First-principles data

Ti2CuAl3 (space group Cmmm)
functional: DFT-HSE06
mean atomic volume: 15 Å^3/atom

Co5Mg (space group P-62m)
functional: DFT (LDA)
calculated electronic band gap: 0.0 eV

CoFeNi (space group I4mm)
functional: mBEEF
net magnetic moment μ: 1.8 μB per atom
measured: Fe0.3333Co0.3333Ni0.3333 (alloy, Fm-3m): saturation moment per atom = 1.7 μB (5 K, SQUID magnetometry)

InNi2PdSb (space group P3m1)
functional: MACE-MPA-0 (machine-learned potential)
mean atomic volume: 17 Å^3/atom

InN, -1.5% biaxial strain in the (10-10) plane
functional: PBEsol on HSE06 bands + spin-orbit coupling
orientation-averaged electron mobility at 300 K: 4861 cm²/(V s)
mean mobility of electrons parallel to the strained plane at T = 300 K: 4740 cm²/(V s)
electron mobility μe normal to the strain plane at 300 K: 5104 cm²/(V s)
p-type carrier mobility at 300 K (orientational average): 83.50 cm²/(V s)
average hole drift mobility in the plane of strain at 300 K: 101.2 cm²/(V s)
μh (300 K, perpendicular to the strained plane): 48.03 cm²/(V s)
measured: unstrained InN (wurtzite, P63mc): electron mobility = 3200 cm²/(V s), hole mobility = 30 cm²/(V s) (300 K)

AsBi2Cs4PSr4 (space group I4mm)
functional: DFT-HSE06
wavenumber of the lowest-lying optical phonon at the Brillouin zone centre (negative if imaginary): 18.41 cm-1

Ge3Si4Sn3 (space group R3m)
functional: DFT-HSE06
mean atomic volume: 25 Å^3/atom

Pd5Pt (space group P4/mmm)
functional: DFT-PBEsol
mean atomic volume: 15 Å^3/atom

KLiSe (space group P4/nmm), at 4.5 GPa
functional: GW (G0W0@PBEsol)
calculated min. direct gap: 4.846 eV

Cl2Cs2GeI2 (space group I4/mmm)
functional: PET-OMAD-S (machine-learned potential)
formation enthalpy: -1.4 eV atom⁻¹

Sn2Pb2S3Se (space group Cm)
functional: DFT-r2SCAN
remark: doubtful
conduction-band effective mass: 0.40 mₑ

anatase TiO2 (space group I41/amd), +1.5% shear strain between [001] and [100]
functional: r2SCAN+D3(BJ)-ATM
remark: doubtful: the differences between the cells may be largely numerical noise or rounding
static εr: 45
measured: unstrained TiO2 (anatase, I41/amd): static permittivity = 31 (298 K, at 1 MHz)

Li2MgSSe3Si (space group Cm)
functional: DFT-PBEsol
remark: doubtful
directionally averaged hole effective mass (harmonic mean): 1.034 mₑ

CaSbNO2 (space group Ima2)
functional: DFT-PBEsol
wavenumber of the lowest-lying optical phonon at the Brillouin zone centre (negative if imaginary): -167.5 cm-1

Co2CrIn (space group Fm-3m), on the lattice of TiCo2In
functional: PBEsol+SOC
density of states within about 0.2 eV of the Fermi energy: 1.286 states/eV per atom
largest local spin magnetic moment μ_spin: 1.952 Bohr magnetons
maximum absolute local orbital moment: 0.016 Bohr magnetons

Ge3S2Se2Sn3Te2 (space group Cm)
functional: DFT-r2SCAN
calculated electronic band gap: 0.4 eV

Pb4Se3Te (space group C2/m)
functional: r2SCAN+rVV10+SOC
mean atomic volume: 30 Å^3/atom

GeHfO4 (space group I4_1/amd), on the lattice of HfSiO4
functional: DFT-HSE06
calculated min. direct gap: 6.993 eV

Ba3Sc2Cu2O5S2 (space group I4/mmm)
functional: DFT-PBEsol
bulk elastic modulus: 96 GPa

BSi2As (space group I-42d), +0.5% biaxial strain in the (100) plane
functional: DFT (LDA)
total energy per atom referenced to zero strain: 0.530 meV per atom
mean in-plane stress σ∥ (positive = tensile): 1.102 GPa

La3As2Bi (space group P-3m1), on the lattice of Y3As2Bi
functional: DFT-HSE06
wavenumber of the lowest-lying optical phonon at the Brillouin zone centre (negative if imaginary): 92.62 cm-1

Sc2InGaN4 (space group P4mm)
functional: DFT-HSE06
calculated density: 6.097 g/cm3
average distance from each atom to its closest neighbor: 2.159 Å
length of lattice vector a: 3.186 Å
c lattice constant: 8.868 Å
average distance from the Ga site to its 6 nearest neighbors: 2.213 Å

AlAs
functional: DFT-PBEsol
mean atomic volume: 23 Å^3/atom
measured: volume = 22.67 Å³/atom (diffraction)

Si5Sn (space group C2/m)
functional: GFN1-xTB (tight binding)
θD^el: 405.7 K